First-principles data

* LaTaO4 (Cmc21): r2SCAN (remark: without LO-TO splitting) maximum zone-center phonon frequency (no LO-TO splitting) 828 cm⁻¹ [experiment: LaTaO4 (P21/c): highest zone-centre phonon = 832 cm⁻¹ (polycrystal, 97.5% dense, infrared reflectivity fit)]
* ZrGe5N8 (R-3m): PBEsol (remark: doubtful: two programs disagree under PBEsol) enthalpy of formation -0.23 eV/atom
* Ta4Cr (R-3m): WC electronic DOS in a window of about ±0.2 eV centered on the Fermi energy 1.162 states/eV per atom
* BaSrAl4S4Se4 (C222): PET-OMat-S+D3(BJ) (machine-learned potential) speed of sound (shear waves, polycrystal) 2.419 km/s, θD from elastic constants 270.9 K